At the r2SCAN meta-GGA level, CaBiF7 in #59 shows a ΔEf of -2.8 eV atom⁻¹.

According to GGA-PBE, Rb2NiO2 in #139 has a ΔEf of -1.1 eV atom⁻¹.

According to r²SCAN+D4, Zr2I3Br3 in #189 has a ΔEf of -1.4 eV atom⁻¹.

At the r2SCAN meta-GGA level, Ca3Co2Ni7 in #166 shows a theoretical band gap of 0.0 eV.

According to HSE06 with spin-orbit coupling, TaI3Br in #6 has a HSE06 band-gap energy (SOC included) of 1.20 eV, a VBM spin splitting (HSE06) of 31 meV, an αR (VBM, HSE06) of 0.62 eV Å, a single-axis spin fraction at the valence band edge in HSE06 of 94 %, an overall single-axis fraction of the VBM spin texture (HSE06) of 91 % and a CBM spin splitting (HSE06) of 0.000 meV.

At the GGA-PBE level, CsTe in #189 shows a theoretical band gap of 0.7 eV.

When Li3NbO4 (C2/m) is measured, the volume is 9.39 Å³/atom (20 K, diffraction). According to r2SCAN meta-GGA, Li3NbO4 in P-43m has a mean atomic volume of 11 Å³/atom.

At the r²SCANh level, Li4Cu2Se3 in Imm2 shows a total magnetic moment per atom of 0.0 μB/atom.

According to r2SCAN meta-GGA, Ti2Cu in #139 has a ρ_calc of 5.80 g/cc, an E_compound − E_competing phases of -21 meV per atom, a cohesive energy Ec of 4.54 eV atom⁻¹ and a density of states at the Fermi energy of 0.45 per eV per atom.

According to r2SCAN meta-GGA, Li2AuF5 in #14 has a ΔEf of -2.1 eV atom⁻¹.

According to r²SCAN+rVV10, Cs6Cu3Cl10 in #5 has a ΔEf of -1.7 eV atom⁻¹.

According to r2SCAN meta-GGA, RbNa3GeO3 in #4 has a ΔEf of -1.5 eV atom⁻¹.